Compound	Symmetry	System	Theory	Remark	Result	observed
dicalcium cuprate (Ca₂CuO₃)	Immm	-	MS2	-	cell volume per atom 12.4 A^3/atom	volume = 12.56 Å³/atom (diffraction)
livingstonite HgSb₄S₈	-	-	r2SCAN+rVV10	-	cohesion energy 3.10 eV per atom	-
CaZn2P2	P-3m1	on the r2SCAN structure	an optimally tuned hybrid with spin-orbit coupling	-	calculated direct band gap 1.89 eV	-
Cr₅B₃	I4/mcm	-	r2SCANh	-	unit cell dimension a 5.434 angstrom; c-axis lattice parameter 10.017 angstrom	a = 5.46 Å (Cr5B3 type)
Ru₃Sn₇	Im3̄m	-	HSEsol	-	ΔEf -0.31 eV per atom	-
η-AuSn4	Ccce	-	r2SCAN0	-	unit cell dimension a 6.503 angstrom; b 11.790 angstrom; c-axis lattice parameter 6.510 angstrom	a = 6.516 Å (298 K, Bond X-ray diffractometry, on the paper's own axes)
α-lithium nitride	-	-	r²SCAN	-	unit cell dimension a 3.613 angstrom; c-axis lattice parameter 3.861 angstrom	a = 3.66, c = 3.88 Å (C32 type (approximately))
B3 beryllium telluride	-	-	optB86b-vdW	-	unit cell dimension a 5.651 angstrom	a = 5.59 Å (zincblende)
Heusler Rh2CuSn	Fm-3m	-	r2SCAN+D4	-	unit cell dimension a 6.132 angstrom	a = 6.146 Å (Heusler)
rock-salt EuTe	Fm-3m	-	HSE06+D3	of the electrons alone, at long wavelengths	n 2.67; linear birefringence 0.000	refractive index = 2.7 (at 589 nm)
barium zinc oxysulfide (BaZnOS)	Cmcm	-	HSE	-	cell volume per atom 19.6 A^3/atom	volume = 19.47 Å³/atom (240 K, diffraction)
chalcopyrite copper indium diselenide	-	-	rev-vdW-DF2	-	unit cell dimension a 5.832 angstrom; c-axis lattice parameter 11.743 angstrom	a = 5.782 Å (chalcopyrite)
bismuthinite (bismuth(III) sulfide)	Pnma	lattice parameters and atomic positions from r2SCAN+rVV10	evGW0	-	calculated band-gap energy 2.02 eV	band gap = 1.3 eV (298 K)
B1 lanthanum monosulfide	-	-	PBE+D3	-	unit cell dimension a 5.818 angstrom	a = 5.84 Å (rock-salt)
CaNb2O6	Pbcn	-	vdW-DF2	-	cell volume per atom 13.5 A^3/atom	volume = 12.41 Å³/atom (diffraction)
PbCl2-type ThS2	Pnma	-	rVV10	-	unit cell dimension a 7.352 angstrom; b 4.334 angstrom; c-axis lattice parameter 8.733 angstrom	a = 7.263, b = 4.267, c = 8.617 Å (diffraction, on the paper's own axes)